Calculated properties

r2SCAN+D3(BJ) gives a $\mathrm{Zn_{Ga}}$ center (site 6 of 6) in AlGa$_{6}$P$_{2}$As$_{5}$ (space group Cm) (1 in 12) a calculated widest gap near the Fermi level of 1.416 eV and a calculated gap between filled and empty levels of 0.000 eV.
TPSSh predicts that 2H-CuYO$_{2}$ (space group P6$_{3}$/mmc) has a calculated widest gap near the Fermi level of 3.532 eV and a calculated gap between filled and empty levels of 3.532 eV. In experiments on CuYO2 (phase not stated), the optical gap is 3.5 eV.
r2SCAN+rVV10 predicts that Ti$_{2}$HfSiO$_{8}$ (space group Cmm2) has a calculated widest gap near the Fermi level of 2.112 eV and a calculated gap between filled and empty levels of 2.112 eV.
r2SCAN predicts that a neutral H interstitial in Cd5HgSSe5 (space group R3) (24-atom cell) (remark: doubtful: the moment doesn't fit the electron count, so bands are partly filled on this k-mesh) has a calculated widest gap near the Fermi level of 0.583 eV and a calculated gap between filled and empty levels of 0.000 eV.
r2SCAN0+SOC predicts that a $\mathrm{Se_{i}}^{0}$ center in WSSe (space group Pmma) (24-atom cell) (remark: doubtful: the cells may differ in a second way, such as a distortion that only some of them made, so their differences needn't come from the stated change) has a calculated widest gap near the Fermi level of 1.722 eV and a calculated gap between filled and empty levels of 1.722 eV. In the lab, WSSe (P3m1) shows an optical gap of 1.84 eV (film, 1 layer, photoluminescence band centre).
HSE06 predicts that a $\mathrm{V_{S}}^{0}$ center (site 4 of 7) in Zn$_{7}$CdS$_{7}$Se (space group P3m1) (48-atom cell) has a calculated widest gap near the Fermi level of 1.801 eV and a calculated gap between filled and empty levels of 1.801 eV.
HSE06 predicts that a $\mathrm{Be_{Zn}}$ center in stannite ZnCu$_{2}$GeTe$_{4}$ (1 in 5) (remark: doubtful) has a calculated widest gap near the Fermi level of 0.438 eV and a calculated gap between filled and empty levels of 0.438 eV.
HSE06 predicts that BaInSnH (space group P3m1) has a calculated widest gap near the Fermi level of 0.849 eV and a calculated gap between filled and empty levels of 0.849 eV.